Computed values

PBE+D3(BJ) gives 3R-MoSSe (+1% biaxial strain parallel to (0001)) a volume of 19 Å³ per atom.
PET-OMAD-S (machine-learned potential) gives Al4HfZrC5 (space group No. 160) a volume of 12 Å³ per atom.
GFN1-xTB (tight binding) predicts that GeSi2N4 (space group R3m) (-1.2% uniaxial strain along [1-100]) has a volume of 9 Å³ per atom.
rev-vdW-DF2 predicts that PbSi2S (space group Cm) (at 1.5 GPa) has a volume of 22 Å³ per atom.
Stillinger-Weber (force field) gives ordered CdS0.25Se0.5Te0.25 (space group No. 6) (+2% biaxial strain parallel to (001)) a volume of 29 Å³ per atom.
DFT-PBEsol gives Mg3CdZn2O6 (space group No. 8) (-1.2% biaxial strain parallel to (001)) a volume of 12 Å³ per atom.
DFT-PBE predicts that ScGa2AlO6 (space group No. 146) has a volume of 10 Å³ per atom.
PET-MAD-S 1.6 (machine-learned potential) predicts that ordered AlSb0.25P0.25As0.5 (space group No. 6) (-0.75% [001] uniaxial strain) has a volume of 24 Å³ per atom.
r2SCAN+D4 predicts that gallium(III) phosphide (space group No. 186) (P = 10 GPa) has a volume of 18 Å³ per atom. When GaP (F-43m) at ambient pressure is measured, the volume is 20.24 Å³/atom (diffraction).
revPBE predicts that AuNiPdSn (space group No. 156) has a volume of 18 Å³ per atom.
SevenNet-l3i5 (machine-learned potential) predicts that GeSi3O8 (space group C2/m) has a volume of 8 Å³ per atom.
MACE-MPA-0 (machine-learned potential) gives ordered TiNiGe0.25Si0.75 (space group No. 6) (P = 8 GPa) a volume of 13 Å³ per atom.
DFT-PBEsol gives YLu3Ni4Sb4 (space group P-43m) (at 6 GPa) a volume of 19 Å³ per atom.
DFT-PBE gives FeIr2Ni (space group No. 123) a volume of 13 Å³ per atom.
DFT-PBEsol predicts that CsTlF2 (space group P4/mmm) has a volume of 24 Å³ per atom.
GFN1-xTB (tight binding) predicts that Ga2AlAs3 (space group No. 156) has a volume of 23 Å³ per atom.